DFT results

Formula  Symmetry  System  observed  Functional  Remark  Result
CsBr  Fm-3m, #225  on the lattice of CsCl  unstrained CsBr (Pm-3m): electronic permittivity 2.78 (square of refractive index); unstrained CsBr (cubic, Pm-3m): refractive index 1.6974 (single crystal, at 589 nm, 298 K)  DFT (PBEsol)  -  mean electronic relative permittivity 2.870; long-wavelength refractive index (mean over directions) 1.694; birefringence (extraordinary less ordinary index) 0.000
VCoSi  F-43m, #216  +2% uniaxial strain along [001]  -  DFT (PBE)  doubtful  mean electronic relative permittivity 28.56
CaO  -  -  electronic permittivity 3.28 (square of refractive index, labelled sodium D line), refractive index 1.837 (at 600 nm)  DFT (PBE)  -  mean electronic relative permittivity 3.783; long-wavelength refractive index (mean over directions) 1.945; birefringence (extraordinary less ordinary index) 0.000
rutile SnO2  P42/mnm  -1% biaxial strain in the (001) plane  unstrained SnO2 (rutile, P42/mnm): electronic permittivity 3.92 (low temperature)  DFT (PBE)  doubtful  mean electronic relative permittivity 4.796
tetragonal perovskite PbTiO3  -  +3% biaxial strain in the (001) plane  unstrained PbTiO3 (P4mm): electronic permittivity 7 (300 K); unstrained PbTiO3 (tetragonal, P4mm): refractive index 2.75 (at 589 nm)  DFT (PBEsol)  -  mean electronic relative permittivity 7.630; long-wavelength refractive index (mean over directions) 2.762
Cd4GeSiO8  P3m1, #156  -  -  DFT (PBEsol)  doubtful  mean electronic relative permittivity 4.125; long-wavelength refractive index (mean over directions) 2.031
In3AlP4  R3m  -  -  DFT (PBEsol)  doubtful  mean electronic relative permittivity 10.44; long-wavelength refractive index (mean over directions) 3.232
ordered Sc0.5In0.5N  R3m, #160  -  -  DFT (PBE)  doubtful  mean electronic relative permittivity 7.129; long-wavelength refractive index (mean over directions) 2.670
PbCdSe2  R-3m, #166  -  -  DFT (PBE)  doubtful  mean electronic relative permittivity 15.47; long-wavelength refractive index (mean over directions) 3.933
CSi13  R3, #146  -  -  DFT (PBEsol)  doubtful  mean electronic relative permittivity 14.04; long-wavelength refractive index (mean over directions) 3.747
GaBP2  P3m1, #156  -  -  DFT (PBEsol)  doubtful  mean electronic relative permittivity 10.50; long-wavelength refractive index (mean over directions) 3.240
β-ZrNCl  -  -  electronic permittivity 5 (in the basal plane, optical reflectivity)  DFT-LDA  -  mean electronic relative permittivity 5.741; long-wavelength refractive index (mean over directions) 2.396; birefringence (extraordinary less ordinary index) -0.461
SrCl2  Pnnm, #58  -  SrCl2 (Fm-3m): refractive index 1.65 (at 589 nm); SrCl2 (fluorite, Fm-3m): electronic permittivity 2.7 (80 K)  PBEsol+D3(BJ)  -  mean electronic relative permittivity 2.655; long-wavelength refractive index (mean over directions) 1.629
cubic GaN  -  -  electronic permittivity 5.35 (zinc blende, single crystal, 300 K)  DFT (PBEsol)  -  mean electronic relative permittivity 5.963
Ca2NCl  R-3m  -2% uniaxial strain along [0001]  -  DFT (r2SCAN)  -  mean electronic relative permittivity 4.348
Hf4S7Se  P3m1  -0.75% biaxial strain in the (0001) plane  -  PBE+D3(BJ)  doubtful  mean electronic relative permittivity 9.787; long-wavelength refractive index (mean over directions) 3.128
2H delafossite CuInO2  -  -  -  DFT (PBE)  doubtful  mean electronic relative permittivity 5.443; long-wavelength refractive index (mean over directions) 2.333
Al4AsPSb2  Pm  at 4.5 GPa  -  DFT (PBE)  doubtful  mean electronic relative permittivity 10.43; long-wavelength refractive index (mean over directions) 3.229
Rb2PtC2  P-3m1, #164  -  -  DFT (PBE)  doubtful  mean electronic relative permittivity 7.740; long-wavelength refractive index (mean over directions) 2.782
cubic BaF2  Fm-3m, #225  -  electronic permittivity 2.1  DFT-LDA  -  mean electronic relative permittivity 2.358
γ-Si3N4  -  -  Si3N4 (amorphous): electronic permittivity 4.2  BLYP  -  mean electronic relative permittivity 5.107
ZnSiN2  R3m, #160  -  -  PBE+D3(BJ)  doubtful  mean electronic relative permittivity 6.024
zinc blende BaS  -  -  BaS (B1, rock salt, Fm-3m): refractive index 2.155 (at 589 nm); BaS (rock-salt, Fm-3m): electronic permittivity 4.64  DFT-LDA  -  mean electronic relative permittivity 3.900; long-wavelength refractive index (mean over directions) 1.975; birefringence (extraordinary less ordinary index) 0.000
cubic Cs3AlF6  -  -  -  DFT-LDA  -  mean electronic relative permittivity 2.339; long-wavelength refractive index (mean over directions) 1.530; birefringence (extraordinary less ordinary index) 0.000